{"formula": "trigonal TaReS₃Se", "sg": "P3m1", "xc": "PBE+D3(BJ)", "average volume per atom [Å^3/atom]": 19}
{"formula": "hexagonal CdPb", "sg": "P6̄m2", "xc": "revTPSS", "average volume per atom [Å^3/atom]": 26}
{"formula": "trigonal ordered Ge₀.₂₅Si₀.₇₅O₂", "sg": "P312", "case": "P312 order with 38% unlike pairs", "xc": "PBE", "remark": "doubtful: it includes the strain energy of another functional's geometry", "formation energy from the elements [eV atom⁻¹]": -2.3}
{"formula": "cubic MoCrSe₆", "sg": "Fm3̄m", "xc": "LDA", "density of states N(E) averaged over approximately EF ± 0.2 eV [states/eV per atom]": 1.000, "near-EF spin polarization [%]": 22.44, "largest on-site spin moment [μ_B]": 1.784}
{"formula": "tetragonal ZrTaC₂", "sg": "P4/mmm", "case": "+0.8% biaxial strain in the (001) plane", "xc": "PBE", "average volume per atom [Å^3/atom]": 12}
{"formula": "triclinic Sn₂SiGeO₈", "sg": "P1", "case": "+1.6% biaxial strain in the (010) plane", "xc": "PBEsol", "average volume per atom [Å^3/atom]": 18}
{"formula": "NiPS₃ (nickel hexathiohypodiphosphate)", "case": "atomically thin sheet", "xc": "optB88-vdW", "remark": "doubtful; without LO-TO splitting", "ω_max(Γ) [cm-1]": 512}
{"formula": "Ni4GeSi3", "sg": "Pm", "xc": "PET-OMat-S (machine-learned potential)", "bulk modulus K [GPa]": 156}
{"formula": "Ba3TaTi2O9", "sg": "P4/mmm", "xc": "LDA", "remark": "doubtful", "density of states N(E) averaged over approximately EF ± 0.4 eV [states/eV per atom]": 0.195}
{"formula": "cubic TaC (tantalum(IV) carbide)", "sg": "F4̄3m", "xc": "vdW-DF-C09", "density of states N(E) averaged over approximately EF ± 0.2 eV [states/eV per atom]": 0.361, "avg. Fermi velocity vF [10⁵ m/s]": 6.933}
{"formula": "baddeleyite-type TaNO", "case": "-0.75% uniaxial strain along [100]", "xc": "LDA", "average volume per atom [Å^3/atom]": 10, "measured": "unstrained TaNO (P21/c): volume 10.76 Å³/atom (diffraction)"}
{"formula": "trigonal ScCuO₂", "sg": "P3m1", "xc": "r2SCAN", "remark": "doubtful", "mh* (harmonic average over directions) [m0]": 6.492}
{"formula": "SnSi4C5", "sg": "P3m1", "case": "-1.2% biaxial strain in the (0001) plane", "xc": "PBE", "average volume per atom [Å^3/atom]": 11}
{"formula": "hexagonal BeIn₂P₂S", "sg": "P6̄m2", "xc": "rSCAN", "electron band mass [m0]": 0.38}
{"formula": "cubic BaCaTi₂O₆", "sg": "Fm3̄m", "xc": "MACE-MPA-0 (machine-learned potential)", "bulk modulus K [GPa]": 179}
{"formula": "rhombohedral Sn₂ZrTiO₆", "sg": "R3m", "xc": "HSE06", "calculated VBM–CBM gap [eV]": 3.1}
{"formula": "monoclinic Co₂PtNiSi₄", "sg": "Pm", "case": "+2.4% uniaxial strain along [010]", "xc": "SevenNet-l3i5 (machine-learned potential)", "strain-induced change in total energy [meV per atom]": 1.013, "longitudinal stress in uniaxial tension (+) or compression (−) [GPa]": 1.039}
{"formula": "monoclinic ordered W₀.₇₅Mo₀.₂₅Te₂", "sg": "Pm", "case": "at 1.5 GPa", "xc": "PBE+D3(BJ)", "density of states N(E) averaged over approximately EF ± 0.4 eV [states/eV per atom]": 0.313}
{"formula": "rock-salt ScN", "sg": "Fm-3m", "xc": "r2SCAN+rVV10", "bulk modulus K [GPa]": 217, "measured": "bulk modulus 221 GPa (powder, synchrotron XRD in a diamond anvil cell to 53.9 GPa)"}
{"formula": "tetragonal SiPb", "sg": "I4̄m2", "xc": "LDA", "density of states N(E) averaged over approximately EF ± 0.2 eV [states/eV per atom]": 0.466, "avg. Fermi velocity vF [10⁵ m/s]": 11.92}
{"formula": "orthorhombic H₃AlO₃", "sg": "P2₁2₁2₁", "xc": "HSE06@PBE", "calculated VBM–CBM gap [eV]": 7.5}
{"formula": "orthorhombic CoCu", "sg": "Cmmm", "xc": "SevenNet-l3i5 (machine-learned potential)", "formation energy from the elements [eV atom⁻¹]": 0.1}
{"formula": "orthorhombic SnGe₂SiO₈", "sg": "Cmm2", "case": "+2% biaxial strain in the (001) plane, other dimensions held", "xc": "vdW-DF-cx", "mh* (harmonic average over directions) [m0]": 1.477}
{"formula": "tetragonal ordered Rb₀.₅Li₀.₅Au", "sg": "P4/mmm", "xc": "PBE+D3(BJ)", "density of states N(E) averaged over approximately EF ± 0.2 eV [states/eV per atom]": 0.206}
{"formula": "Mg3STe2", "sg": "I-4m2", "xc": "B3LYP", "calculated VBM–CBM gap [eV]": 3.3}
{"formula": "PtCuAl", "sg": "Imm2", "xc": "PET-OMat-S (machine-learned potential)", "formation energy from the elements [eV atom⁻¹]": -0.6}
{"formula": "monoclinic Y₄AsO₄Cl", "sg": "P2/m", "case": "+0.5% uniaxial strain along [010]", "xc": "PBE", "average volume per atom [Å^3/atom]": 17}
{"formula": "hexagonal TaP (tantalum monophosphide)", "sg": "P6₃/mmc", "xc": "MACE-MPA-0 (machine-learned potential)", "average volume per atom [Å^3/atom]": 15}
{"formula": "trigonal Hf₂NbN₃", "sg": "P3̄m1", "case": "+1.5% uniaxial strain along [0001]", "xc": "PBEsol", "average volume per atom [Å^3/atom]": 11}
{"formula": "rhombohedral FeIr", "sg": "R3̄m", "case": "-3% biaxial strain in the (0001) plane", "xc": "PBE", "net magnetic moment μ [μ_B/atom]": 0.0}
{"formula": "trigonal In₄TeSeS₂", "sg": "P3m1", "xc": "LDA", "formation energy from the elements [eV atom⁻¹]": -0.5}
{"formula": "orthorhombic FeCoPt₃Ni₃", "sg": "Pmm2", "xc": "PET-OMat-S (machine-learned potential)", "bulk modulus K [GPa]": 143}